DFT results

Ni6O7 (P-1, triclinic) by r²SCAN+U => average volume per atom 9.5 Å^3/atom
SrTa4O11 (P6322, hexagonal) by DFT (r2SCAN) => average volume per atom 13.1 Å^3/atom [observed: volume 13.05 Å³/atom (295 K, diffraction)]
HfCu4Cd (F-43m, cubic) by DFT (r2SCAN) => average volume per atom 14.1 Å^3/atom
Y2RuOs3 (P63/mmc) by DFT (r2SCAN) => average volume per atom 17.8 Å^3/atom
RuBe4 (I4/m, tetragonal) by DFT (r2SCAN) => average volume per atom 9.3 Å^3/atom
CaIr2O6 (P-31m, trigonal) by DFT (r2SCAN) => average volume per atom 12.9 Å^3/atom
CuMn2(PO4)2 (P-1, triclinic) by r²SCAN+U => average volume per atom 11.8 Å^3/atom
TlCu4S3 (P4/mmm, tetragonal) by DFT (r2SCAN) => average volume per atom 17.5 Å^3/atom
Ba4Nb2O9 (P321, trigonal) by DFT (r2SCAN) => average volume per atom 17.3 Å^3/atom
VSbO4 (Pnna) by r²SCAN+rVV10 => average volume per atom 12.3 Å^3/atom
LaAlGe2 (P-3m1) by DFT (r2SCAN) => average volume per atom 23.1 Å^3/atom
CdZnTe2 (I-42d, tetragonal) by r²SCAN+rVV10 => average volume per atom 31.4 Å^3/atom
ScCrC2 (Pmmn) by DFT (r2SCAN) => average volume per atom 10.3 Å^3/atom
InGaO2 (R-3m) by hybrid DFT (HSE06) => average volume per atom 12.6 Å^3/atom
ZnFe(CO3)2 (R-3, rhombohedral) by r²SCAN+U => average volume per atom 9.6 Å^3/atom
Sc3AsS2 (Immm) by DFT (r2SCAN) => average volume per atom 18.6 Å^3/atom